DFT results

CuGePSe (#160) by r2SCAN meta-GGA -> V/N 20 A^3/atom
ordered Cd0.5Zn0.5SiP2 (#82) by r²SCAN+rVV10 -> V/N 20 A^3/atom
Ca2GdO3 (#164) by HSE06 hybrid DFT -> V/N 14 A^3/atom
G-La2Si2O7 (P21/c) by r²SCAN+rVV10 -> V/N 14 A^3/atom [experiment: La2Si2O7 (P-1): volume 13.17 Å³/atom (diffraction)]
UFeAl (Amm2) by r2SCAN meta-GGA -> V/N 17 A^3/atom
MgAlH5 (#20) by r2SCAN meta-GGA -> V/N 9 A^3/atom
Ba3Al2Ge3 (#62) by r2SCAN meta-GGA -> V/N 30 A^3/atom
Na2Sn2Se3 (#199) by r²SCAN+rVV10 -> V/N 26 A^3/atom
La7In3 (Immm) by r²SCAN+rVV10 -> V/N 32 A^3/atom
cristobalite-type boron orthophosphate by HSE06 hybrid DFT -> V/N 11 A^3/atom [experiment: volume 10.38 Å³/atom (diffraction)]
TbCuTe2 (#156) by rev-vdW-DF2 -> V/N 28 A^3/atom
Pd16C (Im-3m) by r2SCAN meta-GGA -> V/N 15 A^3/atom
Ni7Cu3 (#12) by r2SCAN meta-GGA -> V/N 11 A^3/atom
AgCu4Hg8Ga3S16 (#82) by r2SCAN meta-GGA -> V/N 22 A^3/atom
Hf2Ta3B6 (#65) by r2SCAN meta-GGA -> V/N 11 A^3/atom
NdCo2P2 (#139) by r2SCAN meta-GGA -> V/N 15 A^3/atom
Ba24Ge7MoO40 (#119) by r²SCANh -> V/N 17 A^3/atom
C15 ZrMo2 (Fd-3m) by r2SCAN meta-GGA -> V/N 18 A^3/atom [experiment: volume 18.36 Å³/atom (diffraction)]
Hg8Bi (C2/m) by r²SCAN+rVV10 -> V/N 26 A^3/atom
NbPd6Zn (#123) by r2SCAN meta-GGA -> V/N 15 A^3/atom
SrCu11 (#141) by r2SCAN meta-GGA -> V/N 14 A^3/atom
CoSc7Br12 (#148) by r²SCAN+rVV10 -> V/N 26 A^3/atom
Y2GaGe (#11) by r2SCAN meta-GGA -> V/N 23 A^3/atom
BaZnGaF7 (P21/c) by r2SCAN meta-GGA -> V/N 13 A^3/atom [experiment: volume 13.11 Å³/atom (295 K, diffraction)]